Computed values

PBE+D3(BJ) predicts that SiSe2 (silicon(IV) selenide) in P2_1/c has a volume of 25.7 Å³ per atom. When SiSe2 (Ibam) is measured, the volume is 28.28 Å³/atom (diffraction).